Compound  Symmetry  System  experiment  Theory  Remark  Result
ilmenite cadmium metastannate  R-3  uniaxial strain ε = +1.5% along [11-20]  unstrained CdSnO3 (ilmenite, R-3): a = 5.453, c = 14.96 Å (298 K); unstrained CdSnO3 (perovskite type, Pnma): density = 7.615 g/cm³ (X-ray cell volume)  DFT (r2SCAN)  -  lattice constant a 5.471 Å; lattice constant c 14.96 Å; density 7.099 g/cm³; mean distance to the nearest neighbour 2.089 Å; shortest distance from Sn to its first shell of neighbours 2.051 Å; longest distance from Sn to its first shell of neighbours 2.124 Å
Ti3Pt2Si  P4/mmm  lattice parameters set to Ti3Pt2Ga values  -  HSEsol  -  computed band gap 0.00 eV
Ba2MgSbO6  Fm-3m  -  -  DFT (PBEsol)  doubtful  electron-phonon coupling constant λ 0.148; electrons' mean free path at 300 K 4.800 nm
1T-tin diselenide  -  biaxially strained by +1.5% in the (0001) plane  unstrained SnSe2 (P-3m1): smallest direct gap = 1.62 eV (optical measurement)  evGW0@r2SCAN  -  computed smallest direct gap 1.612 eV
Al3ZnP2  C2/m  -  -  PET-MAD-S 1.6 (machine-learned potential)  -  formation energy 0.14 eV per atom
hcp iron  -  -  Fe (Im-3m): volume = 11.84 Å³/atom (diffraction)  MEAM (force field)  -  volume 11.8 Å³ per atom
Zr2Ti2Ru  R-3m  -  -  MACE-MPA-0 (machine-learned potential)  -  formation energy -0.28 eV per atom
α-lithium oxide  -  -  highest zone-centre phonon = 520 cm⁻¹ (antifluorite, powder, Raman spectroscopy)  MACE-MPA-0 (machine-learned potential)  without LO-TO splitting  highest zone-center phonon frequency 445 cm⁻¹